First-principles data

Task: estimate the DFT-LDA result for Al3Co4Si [P4/mmm].
Answer: magnetic moment per atom 0.09 μB/atom

Task: estimate the r2SCAN meta-GGA result for Al4CuCo5 [P4/mmm] (at 2.5 GPa).
Answer: electronic density of states near the Fermi level (within about 0.2 eV) 0.566 states/eV per atom, DOS spin polarization near EF -53.77 % and largest on-site spin moment 1.012 μB

Task: estimate the HSE06 hybrid DFT result for Ni2MnRhSe8 [C2/m] (at 4 GPa) (remark: not the ground state).
Answer: calculated electronic band gap 0.00 eV

Q: What does GGA-PBEsol give for NbRuCo4 [F-43m]?
A: The electronic density of states near the Fermi level (within about 0.2 eV) is 1.305 states/eV per atom, the DOS spin polarization near EF is -42.53 % and the largest on-site spin moment is 1.416 μB.

Q: What does HSE06 hybrid DFT give for CuPdSc2 [Fm-3m]?
A: The calculated electronic band gap is 0.00 eV.

Task: estimate the CHGNet 0.3.0 (machine-learned potential) result for GeTeF6 [R-3].
Answer: volume 18.2 A^3/atom

Q: What does GGA-PBEsol give for LuYLa2O6 [Pm]?
A: The lattice parameter a is 5.828 angstrom, the b-axis length is 3.745 angstrom, the c is 6.589 angstrom, the density is 7.364 g cm⁻³, the average nearest-neighbour interatomic distance is 2.256 angstrom and the ∠(a, c) of the conventional cell is 90.64 degrees.

Task: estimate the mBEEF result for SrGe2I6 [C2/m] (remark: doubtful).
Answer: directional harmonic mean hole mass ⟨1/mh*⟩⁻¹ 1.324 m_e

Task: estimate the GGA-PBEsol result for AuInS2 [Pna21].
Answer: median optical transition energy 4.388 eV

Task: estimate the BEEF-vdW result for AgRu3Y2 [R-3m].
Answer: volume 18.8 A^3/atom

Q: What does PET-MAD-S 1.6 (machine-learned potential) give for Hf5PbC3Ge3 [P3m1]?
A: The formation energy from the elements is -0.10 eV per atom.

Task: estimate the TM result for Pb3Se4 [C2/m] (on the lattice of Sn3Se4).
Answer: electronic density of states near the Fermi level (within about 0.2 eV) 0.455 states/eV per atom

Q: What does CHGNet 0.3.0 (machine-learned potential) give for V5MnFe4 [P4/mmm]?
A: The volume is 12.0 A^3/atom.

Q: What does GGA-PBEsol give for Zn3HgBeSe5 [Imm2]?
A: The volume is 22.4 A^3/atom.

Q: What does r2SCAN meta-GGA give for In3RbI4 [Cmmm]?
A: The B0 is 15 GPa.

Task: estimate the r2SCAN meta-GGA result for VO [P-62m] (remark: doubtful: the run may have ended in a false, metastable or unconverged electronic or spin state).
Answer: volume 9.7 A^3/atom
In experiments on VO (Fm-3m), the volume is 8.74 Å³/atom (diffraction).